Compound; Symmetry; Case; Functional; Remark; Result; expt.
Nb2WAlC2; P63mc; In substituting for Al, 1 in 8; r2SCAN; -; "lattice constant a 3.085 Å; lattice constant c 19.11 Å; mean distance from the doped site to its 12 nearest neighbours 2.998 Å; change in volume per atom 0.772 %"; -
Sc3Mo4 intermetallic; I4/mmm; (101) surface, film 9.4 angstroms in thickness; HSE06; -; calculated band gap 0.0 eV; -
spinel CdRh2O4; -; neutral vacant Rh site, 28 atoms per supercell; HSEsol; doubtful: a hybrid seldom loses a moment, so this one has probably kept a false state from its start; "calculated widest gap near the Fermi level 0.891 eV; calculated gap between filled and empty levels 0.000 eV; net spin moment of the cell 0.000 μB; largest spin moment on one atom 0.289 μB"; -
PdIn2; I4/mcm; -; r2SCAN; -; volume 21 Å³/atom; -
silver copper indium telluride (AgCuIn2Te4); I-42m; (100) surface, film 12.6 angstroms in thickness; PET-OMat-S (machine-learned potential); -; surface energy 0.6 J/m2; -
Ba2Ag intermetallic; P-3m1; (10-10) surface, film 16.4 angstroms in thickness; PBEsol; -; density of states within about 0.2 eV of the Fermi level 1.025 states/eV per atom; -
CdAl4As4Se; R3m; (11-20) surface, 8.1 Å film; LAK; -; electron affinity 3.8 eV; -
Hf3Ta2S3Se7; P3m1; F dopant on a S site (site 2 of 3), 1 in every 9 substituted; HSE06+D3(BJ); -; density of states within about 0.4 eV of the Fermi level 0.306 states/eV per atom; -
NbMoCo4 intermetallic; R-3m; -; PBEsol; -; "density of states within about 0.4 eV of the Fermi level 1.496 states/eV per atom; spin polarisation near the Fermi level -8.65 %; largest spin moment on one atom 0.538 μB"; -
SrMo8C9; R3m; far pair; r2SCAN; -; density of states within about 0.4 eV of the Fermi level 0.454 states/eV per atom; -
palladium telluride (Pd3Te4); C2/m; -; v2-sregTM; -; density of states within about 0.4 eV of the Fermi level 0.526 states/eV per atom; -
rhombohedral Al4C3; -; Cl dopant on a C site (6-fold site), 1 in every 21 substituted; HSE06; doubtful: it includes the strain energy of another functional's geometry; substitution energy 4.1 eV; -
Ca3Zr3Te3S2O16; P1; middle pair; r2SCAN; -; interaction energy of the pair (negative for attraction) -0.110 eV; -
Cs12Na4Pb15Sb; Cm; -; r2SCAN; -; "lattice constant a 14.82 Å; lattice constant b 22.07 Å; lattice constant c 9.570 Å"; -
TaNb2Al; P4/mmm; (110) surface, 9.5 Å film; PBEsol+DMFT; -; calculated band gap 0.0 eV; -
lithium iron oxide (LiFeO3); Pnna; (100) surface, film 7.1 angstroms in thickness; r2SCAN; not the ground state; surface energy 1.2 J/m2; -
La4Au6CuAgAl8; I-42m; -; SevenNet-0 (machine-learned potential); -; energy of formation -0.7 eV/atom; -
Nb2Ru intermetallic; Fmmm; -; MACE-MPA-0 (machine-learned potential); -; "elastic constant C44 57.18 GPa; Poisson's ratio (Hill average) 0.390; longitudinal speed of sound in a polycrystal 5.592 km/s; transverse speed of sound in a polycrystal 2.377 km/s; elastic Debye temperature 313.6 K"; -
Tl2SeBr6(101); I4/m; film 17.7 angstroms in thickness; PBEsol; -; surface energy 0.1 J/m2; -
RbLiSe; P4/nmm; (100) surface, 11.4 Å film; SCAN; -; ionization energy 4.1 eV; -
Zn5STe4(100); Imm2; film 4.2 angstroms in thickness; HSE06; -; electron affinity 2.7 eV; -
SiC; Amm2; -; LDA; -; calculated smallest direct gap 0.301 eV; SiC (3C, F-43m): smallest direct gap = 6.0 eV (298 K)
α-cristobalite GeO2; P41212; Ir dopant on a Ge site, 1 in every 8 substituted; vdW-DF-C09; -; "net spin moment of the cell 3 μB; largest spin moment on one atom 1.688 μB"; -
orthorhombic AgAlO2; -; Br dopant on an O site (2-fold site), 1 in every 16 substituted; HSE06; -; "calculated widest gap near the Fermi level 1.959 eV; calculated gap between filled and empty levels 0.000 eV"; undoped AgAlO2 (Pna21): band gap = 2.83 eV